First-principles data

| Formula | Symmetry | System | Theory | Remark | Result | measured |
|---|---|---|---|---|---|---|
| ZrO<sub>2</sub> | C2/m | (110) facet | r2SCAN | - | specific surface energy 0.91 J/m² | ZrO2 (monoclinic, P21/c): mean surface energy = 2.9 J/m² (surface enthalpy, hydrated surface, averaged over facets, calorimetry on nanoparticles) |
| LuZn<sub>3</sub>WN<sub>5</sub> | P2<sub>1</sub> | - | r2SCAN | - | formation energy from the elements -0.69 eV atom⁻¹ | - |
| Li2NbF6 | P-31m | - | HSE06 | - | theoretical band gap 2.12 eV | - |
| Zn<sub>3</sub>GeO<sub>5</sub> | R-3m | - | r2SCAN | - | ρ<sub>calc</sub> 6.27 g/cc; energy relative to the most stable decomposition products 52 meV atom⁻¹; E<sub>coh</sub> 4.18 eV atom⁻¹ | - |
| MgMn<sub>2</sub>MoO<sub>6</sub> | Pna2<sub>1</sub> | - | r2SCAN+U | - | ρ<sub>calc</sub> 4.68 g/cc; energy relative to the most stable decomposition products 58 meV atom⁻¹ | - |
| ZrAuTl | F-43m | - | SCAN | - | formation energy from the elements -0.53 eV atom⁻¹ | - |
| IrTaO<sub>5</sub> | P2<sub>1</sub>/c | - | r2SCAN+rVV10 | the magnetic order is undecided | highest magnetic moment on any atom 0.19 μ_B; magnetization 0.00 T; magnitude of the spin polarization at the Fermi level 0.00 %; energy by which FM order is favored over the best competing order -4 meV per magnetic atom | - |
| MnTh2N4 | I4/mmm | - | PBEsol | - | formation energy from the elements -1.39 eV atom⁻¹ | - |
| SiSO4 | P1 | - | r2SCAN+rVV10 | - | formation energy from the elements -2.02 eV atom⁻¹ | - |
| Sc<sub>2</sub>MoO<sub>6</sub> | Pbca | - | r2SCAN | - | net magnetic moment μ 0.00 μB per atom | - |
| wolframite-type MgMoO<sub>4</sub> | - | - | HSE06 | - | theoretical smallest direct band-gap energy E<sub>g</sub>,dir 3.95 eV | MgMoO4 (C2/m): optical gap = 4.97 eV (the energy at which the edge's Urbach tails converge, from 100 to 500 K, by optical absorption, on a single crystal) |
| CoSnO4 | P2/m | - | r2SCAN+U+rVV10 | - | ρ<sub>calc</sub> 6.39 g/cc; energy relative to the most stable decomposition products 106 meV atom⁻¹ | - |